DFT results

Measurements on unstrained Ba3Lu4O9 (R3) find a band gap of 5.64 eV (powder, diffuse reflectance). Within AM05, Ba3Lu4O9 (R32) (+2% biaxial strain in the (0001) plane) is found to have a computed VBM–CBM gap of 3.06 eV.